r2SCAN gives MgSnSb2 (R3m) a volumetric mass density of 4.608 g/cc, an avg. NN distance r_NN of 2.794 angstrom, a length of lattice vector a of 4.638 angstrom and an average distance from the Sb site to its 4 nearest neighbors of 2.840 angstrom.

PET-OMAD-S+D3(BJ) (machine-learned potential) predicts that trigonal HfSSe (P3m1, No. 156) (under biaxial strain of +1.5% in the (0001) plane) (remark: without LO-TO splitting) has an ω_max(Γ) of 297 cm⁻¹.

r2SCAN gives tetragonal La2Li2O10V3 (I4/mmm, No. 139) a maximum local spin moment of 1.000 μ_B.

LDA (VWN) predicts that hexagonal MoSe4Sn (P-6m2, No. 187) has a density of states within about 0.2 eV of the Fermi energy of 0.338 states/eV per atom.

PBE gives cubic Ni6Tl2Tm3 (Im-3m, No. 229) a cell volume per atom of 17.3 A^3/atom.

PBE predicts that α-tungsten trioxide (P4/nmm, No. 129) (under biaxial strain of -3% in the (110) plane) has a cell volume per atom of 13.5 A^3/atom. As measured, unstrained WO3 (P4/nmm) has a volume of 13.83 Å³/atom (diffraction).

PBE predicts that hexagonal CuIn3S3Te2 (P-62m, No. 189) has a density of states within about 0.2 eV of the Fermi energy of 0.311 states/eV per atom.

WC predicts that zinc blende ZnO (-4.5% equibiaxial strain in (110), other strain components zero) (remark: without LO-TO splitting) has an ω_max(Γ) of 480 cm⁻¹. In experiments on unstrained ZnO (P63mc), the highest zone-centre phonon is 551.7 cm⁻¹ (single crystal, 10 K, inelastic neutron scattering).